Simulation summary

We ran DFT (r2SCAN) on trigonal LiMgAlF6 (#149) (temperature: 300) and found that its lattice thermal conductivity along c at 300 K by the Boltzmann equation in r2SCAN is 8.12 W/(m K). We ran DFT (r2SCAN) on MgCo2O4 (Fd-3m) (temperature: 300, grain: 1000) and found that its lattice thermal conductivity along c at 300 K by the Boltzmann equation in r2SCAN is 64.24 W/(m K). We ran DFT (r2SCAN) on rhombohedral ordered Ba1.5Sr1.5Au2Al2O5 (#146) (temperature: 300) and found that its lattice thermal conductivity along c at 300 K by the Boltzmann equation in r2SCAN is 0.92 W/(m K). When LiCoO2 (R-3m) is measured, the thermal conductivity is 4 W/(m K) (polycrystal, 280 K, steady-state). When cubic LiCoO2 (#227) (temperature: 300) is calculated with DFT (r2SCAN), the lattice thermal conductivity along c at 300 K by the Boltzmann equation in r2SCAN is 17.59 W/(m K). We ran r2SCAN+rVV10 on WMoS4 (P-6m2) (temperature: 300) and found that its lattice thermal conductivity along c at 300 K by the Boltzmann equation in r2SCAN is 1.75 W/(m K). We ran DFT (r2SCAN) on rhombohedral ScAl(BO3)2 (#148) (temperature: 300, grain: 20) and found that its lattice thermal conductivity along c at 300 K by the Boltzmann equation in r2SCAN is 19.28 W/(m K). We ran DFT (r2SCAN) on monoclinic LaTaO4 (P21/c) (temperature: 300) and found that its lattice thermal conductivity along c at 300 K by the Boltzmann equation in r2SCAN is 4.11 W/(m K). We ran r2SCAN+rVV10 on monoclinic Ga2Te5 (#12) (temperature: 300) and found that its lattice thermal conductivity along c at 300 K by the Boltzmann equation in r2SCAN is 1.19 W/(m K). When Ba2AlNbO6 (Fm-3m) (temperature: 300) is calculated with DFT (r2SCAN), the lattice thermal conductivity along c at 300 K by the Boltzmann equation in r2SCAN is 9.03 W/(m K). When Be3Al2Si6O18 (P6/mcc) is measured, the thermal conductivity is 0.0544 W/(cm K) (beryl, single crystal, along c, 320.4 K, aquamarine variety). We ran DFT (r2SCAN) on beryl (Be3Al2Si6O18) (temperature: 300) and found that its lattice thermal conductivity along c at 300 K by the Boltzmann equation in r2SCAN is 20.05 W/(m K) and its ratio of the lattice thermal conductivity to the linear expansion at 300 K in r2SCAN is 16.47 MW/m. When rhombohedral ordered Cs14Hg0.5Zn3.5P7 (#148) (temperature: 300) is calculated with DFT (r2SCAN), the lattice thermal conductivity along c at 300 K by the Boltzmann equation in r2SCAN is 0.30 W/(m K). We ran DFT (r2SCAN) on tetragonal Cu2MgGeTe4 (#121) (temperature: 300) and found that its lattice thermal conductivity along c at 300 K by the Boltzmann equation in r2SCAN is 5.53 W/(m K). We ran DFT (r2SCAN) on FeRuP8 (C2) (temperature: 300) and found that its lattice thermal conductivity along c at 300 K by the Boltzmann equation in r2SCAN is 22.56 W/(m K) and its rise in the lattice thermal conductivity in r2SCAN at 300 K with one isotope of each element is 2.9 %. When trigonal Al2W3(PO4)2S6 (#150) (temperature: 300) is calculated with r2SCAN+rVV10, the lattice thermal conductivity along c at 300 K by the Boltzmann equation in r2SCAN is 0.86 W/(m K). When trigonal CaSi3F (#164) (temperature: 300) is calculated with DFT (r2SCAN), the lattice thermal conductivity along c at 300 K by the Boltzmann equation in r2SCAN is 8.42 W/(m K). When tetragonal ScSbO4 (#119) (temperature: 300) is calculated with DFT (r2SCAN), the lattice thermal conductivity along c at 300 K by the Boltzmann equation in r2SCAN is 15.02 W/(m K). As measured, AlF3 (phase not stated) has a thermal conductivity of 0.31 W/(m K) (cross-plane, 0.194-0.544 um film on sapphire). We ran DFT (r2SCAN) on rhombohedral AlF3 (temperature: 300) and found that its lattice thermal conductivity along c at 300 K by the Boltzmann equation in r2SCAN is 25.59 W/(m K). When CaRu2H6 (Pnma) (temperature: 300) is calculated with DFT (r2SCAN), the lattice thermal conductivity along c at 300 K by the Boltzmann equation in r2SCAN is 5.18 W/(m K). When Ac2O2S (P-3m1) (temperature: 300) is calculated with DFT (r2SCAN), the lattice thermal conductivity along c at 300 K by the Boltzmann equation in r2SCAN is 8.63 W/(m K). We ran DFT (r2SCAN) on CsAuSiP2 (Cmme) (temperature: 300) and found that its lattice thermal conductivity along c at 300 K by the Boltzmann equation in r2SCAN is 2.00 W/(m K). We ran DFT (r2SCAN) on trigonal ordered Ga0.2Al0.8As (#156) (temperature: 300) and found that its lattice thermal conductivity along c at 300 K by the Boltzmann equation in r2SCAN is 29.08 W/(m K). When Ag3AuGa4Te8 (P1) (temperature: 300) is calculated with r2SCAN+rVV10, the lattice thermal conductivity along c at 300 K by the Boltzmann equation in r2SCAN is 0.47 W/(m K). We ran DFT (r2SCAN) on RbBaSb (P63/mmc) (temperature: 300) and found that its lattice thermal conductivity along c at 300 K by the Boltzmann equation in r2SCAN is 1.01 W/(m K). When cubic ZrOS (#198) (temperature: 300) is calculated with DFT (r2SCAN), the lattice thermal conductivity along c at 300 K by the Boltzmann equation in r2SCAN is 9.27 W/(m K).